DFT (r2SCAN) predicts that Ba$_{4}$SbCl$_{5}$ (space group Immm) has a cell volume per atom of 38.3 Å³/atom.
EAM (force field) gives PtPd$_{2}$Cu (space group Cmmm) a modulus of rigidity (Hill average) of 60.65 GPa, a modulus of elasticity (Hill average) of 166.2 GPa, a Poisson's ratio (Voigt–Reuss–Hill average) of 0.370, a longitudinal wave speed c$_{L}$ in a polycrystal of 4.572 km s⁻¹, a speed of sound (shear waves, polycrystal) of 2.075 km s⁻¹ and a Θ$_{D}$ (elastic) of 289.7 K.
MS-B86bl gives SrLaAgS3 (space group C2/m) an E$_{f}$ of -1.63 eV/atom.
LDA (VWN) predicts that La4O (space group Pm-3m) has a density of states N(E) averaged over approximately E$_{F}$ ± 0.4 eV of 1.162 states/eV per atom.
GW (G0W0 from r2SCAN) gives AgHg2GaTe4 (space group I-42m) a calculated electronic band gap of 0.48 eV.
r2SCAN+D3(BJ)-ATM gives wurtzite-stannite Cu$_{2}$CdSiS$_{4}$ (at 10 gigapascals) a mean electronic dielectric constant ε$_{∞}$ of 6.875 and a polarization-averaged long-wavelength refractive index of 2.622.
DFT-PBEsol gives Si$_{7}$C (space group Amm2) (using the Ge$_{7}$C cell parameters) a density of states N(E) averaged over approximately E$_{F}$ ± 0.2 eV of 0.083 states/eV per atom.
DFT (r2SCAN) predicts that NaAgAsCl6 (space group C2) (remark: without LO-TO splitting) has a highest phonon wavenumber at q = 0 (without LO–TO splitting) of 299 1/cm.
DFT-PBEsol predicts that CdAg$_{5}$ (space group P4/mmm) has a density of states N(E) averaged over approximately E$_{F}$ ± 0.2 eV of 0.271 states/eV per atom, a directionally averaged bare plasma frequency of 8.482 eV, a bare in-plane plasma frequency ω$_{p}$,ab of 8.486 eV, an ω$_{p}$ ∥ c of 8.473 eV, a product of resistivity and electron mean free path, averaged over directions of 9.194 10⁻¹⁶ Ω m² and a basal-plane ρλ of 8.932 10⁻¹⁶ Ω m².
DFT (LDA) gives Co4CuAgAl2 (space group Cmmm) a net magnetization of 0.50 μ_B/atom.
HSE03+SOC predicts that Ta$_{2}$Nb (space group I4/mmm) has a lowest optical phonon frequency at Γ (imaginary shown as negative) of 129.9 1/cm.
SevenNet-0 (machine-learned potential) gives Sr$_{2}$CaF$_{6}$ (space group Immm) an E$_{f}$ of -3.91 eV/atom.
r2SCAN+SOC predicts that Nb$_{2}$W$_{5}$ (space group R$\bar{3}$m) has a cell volume per atom of 16.4 Å³/atom.
DFT-PBEsol gives NbCu (space group P4/mmm) (on the lattice of NbPt) a basal-plane ρλ of 4.892 10⁻¹⁶ Ω m² and a ρ × λ parallel to the c axis of 10.32 10⁻¹⁶ Ω m².
r2SCAN+rVV10 gives PdWP$_{2}$ (space group P6$_{3}$/mmc) a density of states N(E) averaged over approximately E$_{F}$ ± 0.2 eV of 0.207 states/eV per atom.
DFT (r2SCAN) predicts that Y$_{2}$Ir$_{2}$Cu (space group Immm) has a lowest optical phonon frequency at Γ (imaginary shown as negative) of 89.47 1/cm.
DFT-PBEsol predicts that RbTaO$_{3}$ (space group Cmmm) has a calculated min. direct gap of 2.695 eV.
DFT (r2SCAN) predicts that CuInO$_{2}$ (space group Pna2$_{1}$) has a cell volume per atom of 14.2 Å³/atom. Experiment gives CuInO2 (R-3m) a volume of 13.60 Å³/atom (diffraction).
DFT (r2SCAN) gives Sr2Mg2HfScAu4 (space group C222) a density of states N(E) averaged over approximately E$_{F}$ ± 0.2 eV of 0.869 states/eV per atom.
HISS gives In$_{2}$Al$_{2}$As$_{3}$Sb (space group R3m) (uniaxial strain ∥ [1$\bar{1}$00]: +3%, transverse dimensions constant) a calculated min. direct gap of 0.476 eV, a strain energy E$_{s}$ of 8.719 meV per atom and a uniaxial stress (tension positive) of 3.466 GPa.
PBEsol+DMFT predicts that Fe$_{4}$Ir (space group I4/m) (under uniaxial strain of +2% in the [110] direction) has a long-time d-shell moment in the paramagnet (maximum over sites) of 2.221 μB and a largest instantaneous d-shell magnetic moment of 2.586 μB.
hybrid DFT (HSE06) gives VNbWC$_{3}$ (space group I4mm) an elastic stiffness constant C$_{33}$ of 600.5 GPa, an elastic stiffness constant C$_{44}$ of 173.1 GPa, a Poisson's ratio (Voigt–Reuss–Hill average) of 0.236, a longitudinal wave speed c$_{L}$ in a polycrystal of 7.925 km s⁻¹, a speed of sound (shear waves, polycrystal) of 4.657 km s⁻¹ and a Θ$_{D}$ (elastic) of 710.8 K.
DFT (r2SCAN) gives TaPtCuZn (space group F-43m) (remark: doubtful: two programs disagree under PBEsol) a directionally averaged bare plasma frequency of 1.986 eV.
rev-vdW-DF2 gives Sn$_{3}$Ge$_{3}$Se$_{2}$Te$_{4}$ (space group Cm) (remark: doubtful: the cell's symmetry or starting geometry may have kept it from a lower structure) a calculated electronic band gap of 0.29 eV.